Q: What does rVV10 give for HfSeTe [P3m1] (at 1.5 GPa) (remark: without LO-TO splitting)?
A: The highest zone-center phonon frequency is 208 cm-1.

Q: What does DFT-r2SCAN give for Nb$_{5}$Pt [C2/m, monoclinic] (remark: without LO-TO splitting)?
A: The highest zone-center phonon frequency is 244 cm-1.

Q: What does r2SCAN+D3(BJ) give for AsF$_{3}$ [Pna2$_{1}$, orthorhombic] (remark: without LO-TO splitting)?
A: The highest zone-center phonon frequency is 707 cm-1.

Task: estimate the PET-MAD-S 1.6 (machine-learned potential) result for W$_{2}$N [P6$_{3}$/mmc, hexagonal] (biaxial ε$_{∥}$ = +1.5%, (10$\bar{1}$0) plane) (remark: without LO-TO splitting).
Answer: highest zone-center phonon frequency 516 cm-1

Q: What does DFT-r2SCAN give for In$_{7}$N$_{2}$P$_{4}$As [R3m, rhombohedral] (under uniaxial strain of -2.25% in the [11$\bar{2}$0] direction, other dimensions fixed) (remark: without LO-TO splitting)?
A: The highest zone-center phonon frequency is 524 cm-1.

Task: estimate the DFT-r2SCAN result for CdN6 [C2] (+2.4% uniaxial strain along [100]) (remark: without LO-TO splitting).
Answer: highest zone-center phonon frequency 2185 cm-1

Q: What does DFT-r2SCAN give for Mg$_{5}$CdZn$_{4}$Sn$_{2}$ [I4/mmm, tetragonal] (under biaxial strain of +2.4% in the (001) plane, other dimensions fixed) (remark: without LO-TO splitting)?
A: The highest zone-center phonon frequency is 225 cm-1.

Task: estimate the DFT-PBEsol result for Ni$_{2}$Cu$_{2}$Al [I4/mmm, tetragonal] (under biaxial strain of +2% in the (001) plane, other dimensions fixed) (remark: without LO-TO splitting).
Answer: highest zone-center phonon frequency 310 cm-1

Q: What does HISS give for FrRbAg2Te2 [P-3m1] (+2.25% shear strain between [11-20] and [1-100]) (remark: without LO-TO splitting)?
A: The highest zone-center phonon frequency is 133 cm-1.

Q: What does PET-OMAD-S (machine-learned potential) give for In5As4Sb [R3m] (remark: without LO-TO splitting)?
A: The highest zone-center phonon frequency is 216 cm-1.

Q: What does MACE-MPA-0+D3(BJ) (machine-learned potential) give for GaBNAs [P$\bar{6}$m2, hexagonal] (remark: doubtful: it relaxed to a cell whose proportions differ from the given one's by over 8%; without LO-TO splitting)?
A: The highest zone-center phonon frequency is 616 cm-1.

Q: What does DFT-PBEsol give for Ti4PAsBiSb [P2/m] (-1.5% biaxial strain in the (001) plane) (remark: without LO-TO splitting)?
A: The highest zone-center phonon frequency is 456 cm-1.

Task: estimate the PET-OMAD-S (machine-learned potential) result for InGa5As6 [P31m] (remark: without LO-TO splitting).
Answer: highest zone-center phonon frequency 260 cm-1

Task: estimate the DFT-r2SCAN result for VGeO4 [I-4] (-3% uniaxial strain along [001], other dimensions held) (remark: without LO-TO splitting).
Answer: highest zone-center phonon frequency 903 cm-1

Q: What does r2SCAN+rVV10 give for Sn$_{2}$Ge$_{3}$SeTe$_{4}$ [R3m, rhombohedral] (under biaxial strain of -2.4% in the (11$\bar{2}$0) plane, other dimensions fixed) (remark: without LO-TO splitting)?
A: The highest zone-center phonon frequency is 181 cm-1.

Task: estimate the DFT-PBEsol result for Yb$_{2}$ScInO [P4/mmm, tetragonal] (remark: without LO-TO splitting).
Answer: highest zone-center phonon frequency 358 cm-1

Q: What does DFT-PBEsol give for half-Heusler NbFeBi (remark: without LO-TO splitting)?
A: The highest zone-center phonon frequency is 250 cm-1.

Q: What does DFT (LDA) give for plattnerite (PbO$_{2}$) (biaxial ε$_{∥}$ = -1.2%, (100) plane) (remark: without LO-TO splitting)?
A: The highest zone-center phonon frequency is 638 cm-1.
In experiments on unstrained PbO2 (P42/mnm), the highest zone-centre phonon is 653 cm⁻¹ (Raman).

Task: estimate the PET-OMat-S (machine-learned potential) result for In$_{3}$Ga$_{2}$AlSb$_{6}$ [P$\bar{4}$m2, tetragonal] (remark: without LO-TO splitting).
Answer: highest zone-center phonon frequency 301 cm-1

Task: estimate the DFT-r2SCAN result for ordered Fe$_{3}$Sn$_{0.5}$Ge$_{0.5}$ [P4/mmm, tetragonal] (remark: without LO-TO splitting).
Answer: highest zone-center phonon frequency 285 cm-1

Task: estimate the PET-OMat-S (machine-learned potential) result for In$_{7}$P$_{5}$Sb$_{2}$ [R3m, rhombohedral] (remark: without LO-TO splitting).
Answer: highest zone-center phonon frequency 302 cm-1

Q: What does DFT-r2SCAN give for SnB$_{2}$TiS$_{6}$ [R$\bar{3}$, rhombohedral] (remark: without LO-TO splitting)?
A: The highest zone-center phonon frequency is 812 cm-1.

Q: What does DFT-r2SCAN give for LaBiO$_{2}$Se [I4mm, tetragonal] (remark: without LO-TO splitting)?
A: The highest zone-center phonon frequency is 434 cm-1.

Task: estimate the DFT-r2SCAN result for ZnGaAlSeS2Te [P1] (remark: without LO-TO splitting).
Answer: highest zone-center phonon frequency 429 cm-1